DFT results

formula, symmetry, case, functional, V/N [Å³/atom], expt.
Cu3P, I-4, -, r²SCAN+rVV10, 12.3, Cu3P (P63cm): volume 12.61 Å³/atom (diffraction)
TiTc2O6, No. 60, -, r²SCAN+U, 10.7, -
Ti2MoN4, No. 194, -, r2SCAN, 11.4, -
Cu3InO6, No. 14, -, r2SCAN, 10.7, -
FeO, No. 119, -, r2SCAN, 11.6, "FeO (R-3m): volume 10.05 Å³/atom (10 K, diffraction)"
Sc3O4, No. 9, -, r2SCAN, 12.8, -
CoFe2Sc2O7, No. 186, -, r²SCAN+U, 11.4, -
BeBrCl, No. 36, -, rev-vdW-DF2, 22.4, -
Ga2MoO6, No. 14, -, r²SCAN+rVV10, 11.1, -
Re4OsC, R-3m, -, r2SCAN, 13.1, -
LaYTa2O8, No. 5, -, r2SCAN, 13.0, -
Na4CdO3, No. 2, -, r²SCAN+rVV10, 14.7, -
CaCdVO3Te, No. 1, -, r2SCAN, 20.2, -
BeIn2O4, No. 62, treated as non-magnetic, r²SCAN+U, 11.3, -
TaPtCu, No. 62, -, r2SCAN, 14.9, -
ScMo3Mn2Ru6Ga4, No. 166, -, r2SCAN, 14.3, -
Na2BeO2, No. 122, -, r2SCAN, 9.7, Na2BeO2 (P21): volume 11.89 Å³/atom (diffraction)
SnGe7P16, No. 10, -, r2SCAN, 23.0, -
CdGa6GeAs8, Imm2, -, r²SCAN+rVV10, 23.2, -
Cu2Mo2S5, No. 147, -, r²SCAN+rVV10, 18.4, -
RuSiO6, No. 147, -, r²SCAN+U+rVV10, 15.2, -
Sr2ZnGeS5, No. 64, -, r2SCAN, 24.0, -
Zn2ZrS4, No. 58, -, r²SCAN+rVV10, 20.6, -
AgNO3, No. 63, treated as non-magnetic, r²SCAN+U+rVV10, 12.0, AgNO3 (Pbca): volume 12.97 Å³/atom (diffraction)
ZrTiO4, C2/c, -, r2SCAN, 10.6, -
LaBi2ScO6, P4/mmm, -, r²SCAN+rVV10, 15.1, -
AlSn2Bi, No. 160, -, r²SCAN+rVV10, 33.6, -
ScPS4, No. 2, -, r²SCAN+rVV10, 23.0, -
Ge2Te, No. 51, -, r²SCAN+rVV10, 27.8, -
FeSc2RuTe6, No. 31, -, r²SCAN+rVV10, 25.5, -
Ti3Mn5Al, No. 12, -, r2SCAN, 14.4, -
NiCu3, No. 221, -, r2SCAN, 11.1, -